DFT results

Formula	Space group	Case	Method	Remark	Result	experimental value
LiZrPdAl	P-43m, #215	-	rMS-RPBEl	-	formation energy from the elements -0.52 eV/atom	-
InGa2Sb3	Imm2, #44	-	PET-OMat-S (machine-learned potential)	-	K_0 41 GPa	-
SrGe5Te6	C2/m, #12	-	PET-OMat-S (machine-learned potential)	-	softest optical mode frequency at q = 0 (negative if unstable) -86.46 cm-1	-
In2AlGa2P4As	Cm	-	HSE	-	theoretical smallest valence-to-conduction band gap at the same k-point 1.925 eV	-
KFeO3	Pm-3m	on the lattice of KOsO3	r²SCAN+SOC	-	net magnetization 0.90 Bohr magnetons per atom	-
Mg4S2SeTe	P3m1	-	GGA-PBEsol	-	formation energy from the elements -1.18 eV/atom	-
AlB2	P6/mmm, #191	+1% uniaxial deformation along [1-100]	r²SCAN+D3(BJ)-ATM	-	mean atomic volume 8.4 Å3/atom	-
Ta3Mo5	Imm2, #44	-	HSE12s	-	density of states N(E) averaged over approximately E_F ± 0.2 eV 0.414 states/eV per atom	-
CsScTe2	P6_3/mmc, #194	-	HSE	-	theoretical smallest valence-to-conduction band gap at the same k-point 2.234 eV; hole effective mass m_h* harmonically averaged over directions 0.367 m_e	-
TiNiO3	R3c	-	PBEsol+DMFT	not the ground state	largest paramagnetic-state d-shell local moment at long times 1.847 μB; largest instantaneous d-shell magnetic moment 1.892 μB	-
AlGa2N3	Cmc2_1, #36	cell parameters taken from AlIn2N3	LDA	-	theoretical electronic band gap 1.32 eV	AlGa2N3 (alloy, P63mc): band gap 4.09 eV (film, photoluminescence peak)
Zr3Ni4Ge2Si2	Immm, #71	(010)-plane biaxial strain: +3%	HISS	-	density of states N(E) averaged over approximately E_F ± 0.4 eV 0.267 states/eV per atom; elastic strain energy 26.95 meV atom⁻¹; mean in-plane stress σ_∥ (positive = tensile) 9.433 GPa	-
Fe2MnPt	Fm-3m	-	GGA-PBEsol	-	mean atomic volume 12.5 Å3/atom	-
Mg2Al2CdS6	C2/m, #12	-	GGA-PBEsol	-	conduction-band effective mass 0.36 m_e	-
LaRuPb	P4/nmm, #129	-	PET-MAD-S 1.6 (machine-learned potential)	-	arithmetic mean of the Voigt and Reuss shear moduli 24.24 GPa; Young's modulus E in the Hill approximation 64.41 GPa; second-order elastic constant C11 98.77 GPa; second-order elastic constant C12 76.21 GPa; second-order elastic constant C13 30.88 GPa; second-order elastic constant C33 98.52 GPa	-
Mo5Ge	Cmmm, #65	-	SevenNet-l3i5 (machine-learned potential)	-	mean atomic volume 15.7 Å3/atom	-
TiMo2S2Se4	P3m1, #156	-1% uniaxial deformation along [1-100]	r²SCAN+D3(BJ)	-	average transverse strain 0.196 %	-
CuNCO	Cm	-	r²SCAN+rVV10	-	mean atomic volume 12.5 Å3/atom	-
C26H12Br4GaS14	P2_1/m, #11	biaxially strained by +1.6% in the (001) plane, cell otherwise fixed	rVV10	-	theoretical electronic band gap 0.00 eV	-
CaCu2SiTe3S	Pc, #7	-	HSE	-	theoretical electronic band gap 2.20 eV	-
Ag2Ga2SSe3	P1, #1	ordered, space group P1, 58% unlike pairs	PET-OMat-S (machine-learned potential)	-	K_0 47 GPa	-
CoNi4Au3	Cmmm, #65	-	HSE	doubtful: the cell isn't fully relaxed	density of states N(E) averaged over approximately E_F ± 0.2 eV 0.290 states/eV per atom; spin polarization near the Fermi level -23.70 %; maximum local spin moment 2.015 μB	-
Ba2CoNaN	P4/mmm, #123	-	LDA	-	density of states N(E) averaged over approximately E_F ± 0.2 eV 0.479 states/eV per atom	-
W2N3Br3	Pm, #6	-	rVV10	without LO-TO splitting	top zone-centre optical mode 811 cm-1	-